Calculated properties

According to SCAN+rVV10, a substitutional calcium impurity at the tin site (Ca_Sn) in Cu3Au-type Pd3Sn (1/8 substitution) has a calculated energy gap between occupied and unoccupied states of 0.000 eV.

According to evGW0@r²SCAN, the magnesium zinc oxide MgZn2O3 in P2_1/m, #11 has a calculated widest DOS gap near the Fermi level EF of 4.290 eV and a calculated energy gap between occupied and unoccupied states of 4.290 eV. In the lab, MgZn2O3 (alloy, P63mc) shows a band gap of 3.99 eV (film, optical transmission).

At the PBEsol level, the sodium thallium bismuth iodide NaTl2BiI6 in R3, #146 shows a ΔHf of -0.83 eV atom⁻¹.

According to rMS-RPBEl, Ba2Mg2Ga in C2/c has an electronic density of states near the Fermi level (within about 0.4 eV) of 0.669 states/eV per atom.

At the PET-MAD-S 1.6 (machine-learned potential) level, a (001)-oriented surface of intermetallic TiRh2 in Pnma, #62 (t_film = 15.6 Å) shows a surface energy of 2.43 J m⁻².

According to TM, the (100) surface of K2CaSn2S4 in C2/m (13.0 Å film) has an ionization energy of 4.11 eV.

At the r²SCAN+SOC level, the (100) surface of Ca2Pt2In in C2/c (19.3 Å film) shows a work function of 3.29 eV.

According to BEEF-vdW, a (100)-oriented surface of Ge2Te2S in Cmc2_1, #36 (t_film = 7.7 Å) has a calculated VBM–CBM gap of 0.00 eV.

At the LDA level, a neutral vacant gold site (Va_Au) in Sr4AuN2I in R-3m, #166 (32-atom cell, chemical potentials of the pure elements) (remark: doubtful: it includes the strain energy of another functional's geometry) shows a formation energy of 0.58 eV.

According to HSE06, intermetallic FeCoSn4 in I422, #97 has an electronic density of states near the Fermi level (within about 0.4 eV) of 0.315 states/eV per atom, a spin polarization near the Fermi level of 6.28 % and a largest local spin magnetic moment μ_spin of 2.851 μB.

According to r2SCAN, a substitutional platinum impurity at the copper site (Pt_Cu) in chalcopyrite copper aluminum diselenide (1/8 substitution) has a total spin moment per cell of 0.999 μB and a largest local spin magnetic moment μ_spin of 0.450 μB.

At the LDA level, a (010)-oriented surface of zirconium cobalt silicide ZrCoSi in Pnma, #62 (t_film = 7.6 Å) shows a work function of 4.45 eV.

At the r2SCAN level, a (100)-oriented surface of ordered GaAs0.8Sb0.2 in I-4, #82 (t_film = 18.2 Å) shows a calculated direct gap Eg,dir of 1.279 eV.

According to r2SCAN, a (11-20)-oriented surface of manganese mercury selenide MnHgSe2 in R-3m, #166 (t_film = 8.4 Å) has a mean nearest-neighbor separation of 2.625 Å, a film thickness measured between the outermost atomic centers of 7.414 Å and a minimum atomic pair distance r_min of 2.358 Å.

At the PET-OMat-S (machine-learned potential) level, a neutral Al vacancy (next to 1 N) in Al3N2As in P63mc (48-atom cell, from the pure elements) shows a formation energy of -1.24 eV.

According to HSE06, the (100) surface of Nb4CrN5 in I4/m (13.7 Å film) has a calculated VBM–CBM gap of 0.00 eV.

At the HSE06 level, Pb2Sn2SeTe3 in C2/m, #12 (remark: doubtful) shows a harmonic mean of the directional hole effective masses of 0.089 m_0.

At the LDA level, a freestanding sheet of TiMo2S5Se (remark: doubtful) shows an EA of 6.07 eV.

At the r²SCAN+D3(BJ) level, a (11-20)-oriented surface of cadmium cyanamide in R-3m, #166 (t_film = 15.9 Å) shows an ionization energy of 5.04 eV.

According to HSE06+D3(BJ), VSnS2Se2 in Cm has a largest local spin magnetic moment μ_spin of 1.311 μB.

At the TM level, intermetallic LaAg2Sn2 in I4/mmm, #139 shows an electronic density of states near the Fermi level (within about 0.2 eV) of 0.268 states/eV per atom.

At the r2SCAN level, intermetallic BaCu2AgIn in I4mm, #107 shows a ΔHf of -0.12 eV atom⁻¹.

At the r2SCAN level, the (111) surface of Ni6In2N in Fm-3m (13.0 Å film) shows a work function of 4.84 eV.

According to HSE06, a (110)-oriented surface of intermetallic Fe2Pt3Ni in P4/mmm, #123 (t_film = 5.7 Å) (remark: doubtful: it includes the strain energy of another functional's geometry) has a surface energy of 1.93 J m⁻².